Simulation summary

## Ti6RhGa (Pmna), pH: 2
a Pourbaix diagram (r²SCAN, with tabulated energies of ions and oxides) results
Pourbaix decomposition energy at pH 2 and 0.5 V: 4.70 eV atom⁻¹
atomic fraction lost to dissolution or gas evolution at pH 2 and 0.5 V (excluding O and H): 12 %
V(O-containing solid products)/V(parent) at pH 2, E = 0.5 V: 1.5